With HSE06, we obtain for Cs2BiSbO4 (space group No. 5) a computed electronic band gap of 3.31 eV.
With B3PW91, we obtain for La2Hf2O5Se2 (space group No. 139) a computed electronic band gap of 3.24 eV.
With HSE06, we obtain for SiO2 (space group P21/c) a computed electronic band gap of 7.57 eV. In experiments on SiO2 (quartz, P3121), the band gap is 9.0 eV (approximate).
With AK13, we obtain for HgZn3Se3Te (space group No. 44) a computed electronic band gap of 1.09 eV.
Calculations on Rb4ZnCdPbSn (space group No. 8) with mBJ yield a computed electronic band gap of 0.66 eV.
Calculations on Ag3Cd2AsO6 (space group No. 12) with MVS yield a computed electronic band gap of 0.64 eV.
With r2SCAN, we obtain for GaAl3N2As2 (space group No. 8) ((010) in-plane biaxial strain of -0.5%) (remark: doubtful: the gap is so narrow that the bands may be crossed or inverted) a computed electronic band gap of 0.09 eV.
With PBEsol+D3(BJ), we obtain for NaBiS2 (space group No. 123) a computed electronic band gap of 0.00 eV. Experiment gives NaBiS2 (alloy, Fm-3m) a band gap of 1.4 eV (nanostructure, optical absorption).
With r2SCAN, we obtain for PtO (space group Fm-3m) a computed electronic band gap of 0.00 eV. In the lab, PtO (phase not stated) shows a band gap of 1.3 eV (anodic passive film on the metal).
With r2SCAN, we obtain for ZrTaGaC (space group No. 186) a computed electronic band gap of 0.00 eV.
With HSE06, we obtain for 4H-SiC (+1.2% shear, axes [1-100] and [0001]) a computed electronic band gap of 3.13 eV. When unstrained SiC (4H, P63mc) is measured, the band gap is 3.27 eV (298 K).
Calculations on Ba2SnTe3 (space group C2/c) with PBEsol yield a computed electronic band gap of 1.56 eV.